PET-OMat-S (machine-learned potential) predicts that TiIrSi2(100) (Pmn21, #31) (5.9 Å thin film) has a surface energy per unit area of 1.33 J m⁻². HSE06 predicts that cubic perovskite potassium manganese fluoride (Pm-3m, #221) has a largest atomic spin magnetic moment of 4.647 Bohr magnetons. As measured, it has an ordered moment of 5 μB (perovskite, for Mn). PET-MAD-S 1.6 (machine-learned potential) gives B1 tantalum carbide an atomic volume of 11.1 Å³ per atom. Measurements on it find a volume of 11.04 Å³/atom (diffraction). rSCAN gives the Mg(Ga) defect (site 1 of 2) in Ga2AlSb3 (C2221, #20) (12.5% Mg-doped) a calculated largest energy gap near the Fermi level of 0.671 eV and a calculated ε(lowest unoccupied) − ε(highest occupied) of 0.000 eV. PBE+D3(BJ) gives a neutral S vacancy in demicheleite-(Cl) (BiSCl) (Pnma) (24-atom cell) a calculated largest energy gap near the Fermi level of 1.546 eV and a calculated ε(lowest unoccupied) − ε(highest occupied) of 1.546 eV. As measured, undoped BiSCl (SbSI type, Pnma) has a band gap of 1.89 eV. PBE+D3 predicts that Cd4S3Se(010) (Cm, #8) (4.2 Å thin film) has a surface energy per unit area of 0.48 J m⁻². PBE gives the Ga(Mg) defect (site 2 of 2) in triclinic magnesium pyroborate (12.5% Ga-doped) a net μ_spin per cell of 0.936 Bohr magnetons. r2SCAN predicts that Hf3CN2 (P-3m1, #164) has a lattice parameter along the a axis of 3.220 Å and a lattice parameter c of 15.79 Å. PBE+D3(BJ) gives Ba2LaSbO6(010) (C2/m, #12) (9.1 Å thin film) an EA of 2.63 eV. LDA predicts that the neutral v(Te) defect (next to 3 Cd and 1 Hg) in Cd3Hg3Se2Te4 (P1, #1) (pure-element reservoirs, 24-atom supercell) (remark: doubtful: it includes the strain energy of another functional's geometry) has a formation energy E_f of 2.28 eV. mBJ gives the Mn(Ru) defect in RuSbAs (Pmn21, #31) (12.5% Mn-doped, at a (010) biaxial strain of -1% (ordered structure's axes)) a net μ_spin per cell of 3 Bohr magnetons and a largest atomic spin magnetic moment of 2.806 Bohr magnetons. PBEsol predicts that zincblende magnesium selenide(110) (F-43m, #216) (6.3 Å thin film) has an average distance from each atom to its closest neighbor of 2.518 Å, a film thickness measured between the outermost atomic centers of 4.452 Å and a shortest interatomic distance of 2.498 Å. PBE gives the Sb(Si) defect (site 2 of 4) in Zr4RuPt3Si4 (Pm, #6) (1/8 substitution) a lattice parameter along the a axis of 6.677 Å, a b lattice parameter of 3.968 Å, a lattice parameter c of 7.646 Å, an average of the 9 shortest interatomic distances from the doping site of 2.809 Å and a relative change in mean atomic volume of 2.626 %. PBEsol gives PbCdTeSO6 (Pm) a density of 6.352 g/cm³, an average distance from each atom to its closest neighbor of 1.877 Å, a lattice parameter along the a axis of 3.999 Å, a b lattice parameter of 5.529 Å, a lattice parameter c of 6.809 Å and an angle between the a and c axes of the conventional cell of 92.71 °. PBEsol gives Pb substituting for Ag (next to 1 Ag and 6 In) in Ag3In4Sb (Pm) (16.7% Pb) a lattice parameter along the a axis of 5.704 Å, a b lattice parameter of 4.359 Å, a lattice parameter c of 7.763 Å, an average of the 7 shortest interatomic distances from the doping site of 3.140 Å and a relative change in mean atomic volume of 5.075 %. HSE06 predicts that the (110) surface of zinc-blende BP (F-43m) (8.0 Å film) has a valence band maximum below the vacuum level of 6.23 eV. PBE+D3 gives an atomically thin sheet of aluminum nitride (AlN) an EA of 1.91 eV. PBEsol predicts that the (001) surface of SnPb2S3 (Immm) (12.4 Å film) has an EA of 3.41 eV. HSE06@PBE predicts that hexagonal zinc telluride(11-20) (P63mc, #186) (6.4 Å thin film) has a calculated E_g of 2.69 eV. Experimentally, ZnTe (P63mc) has an optical gap of 3.13 eV (nanostructure, 1.5 nm, (11-20) face, UV-Vis absorption). PBEsol gives the Zr(W) defect (site 3 of 4) in W7Mo (C2/m, #12) (1/21 substitution) an energy of substitution of -0.06 eV. optB88-vdW gives the Cd(Sn) defect in Ti2Ga2SnGe (P4mm, #99) (1/4 substitution) a D(E) averaged from about 0.4 eV below to about 0.4 eV above E_F of 0.629 states/eV per atom. PBE predicts that Ga2AlInP4 (Pm) (remark: doubtful: it includes the strain energy of another functional's geometry) has a mixing enthalpy with respect to Pm GaAlP2 and Pm GaInP2 of 10.87 meV atom⁻¹. PET-OMAD-S (machine-learned potential) gives orthorhombic tungsten ditelluride (remark: doubtful: it includes the strain energy of another functional's geometry) a heat of formation of -0.07 eV per atom. In experiments on it, the formation enthalpy is -38 kJ/mol (single crystal, 298.15 K, fluorine combustion calorimetry). PBE predicts that PbTa2SiC2Ge2 (P2, #3) (remark: doubtful: the cell and its end members may not have kept one structure) has a mixing enthalpy with respect to Cmm2 PbSi3C2Ge2 and Cmm2 PbTa3C2Ge2 of -41.12 meV atom⁻¹. HSEsol predicts that a sheet of CdCl2-type CdBr2 (R-3m) (3 layers) has a calculated direct band gap of 4.098 eV. Experiment gives bulk CdBr2 (R-3m) a band gap of 4.5 eV. PBE+D3 gives ZnI2O6 (P3, #143) a calculated direct band gap of 2.787 eV. PBEsol gives the (11-20) surface of InBNP (R3m) (10.2 Å film) an EA of 4.53 eV. MACE-MPA-0 (machine-learned potential) predicts that SrCaC2H4O6Cl2 (Cm, #8) has a heat of formation of -1.85 eV per atom. r2SCAN predicts that the (001) surface of rock-salt NbC (Fm-3m) (6.7 Å film) has an E_vac − E_F of 3.47 eV. Measurements on NbC (Fm-3m) find a work function of 3.8 eV. r2SCAN predicts that MgPbSeTe(11-20) (R3m, #160) (4.3 Å thin film) has a valence band maximum below the vacuum level of 5.39 eV. rev-vdW-DF2 predicts that SiGe (Iba2) (remark: doubtful: it includes the strain energy of another functional's geometry) has a heat of formation of 0.18 eV per atom. PBE predicts that HfZr2CN2(010) (Immm, #71) (9.2 Å thin film) has a D(E) averaged from about 0.2 eV below to about 0.2 eV above E_F of 0.243 states/eV per atom.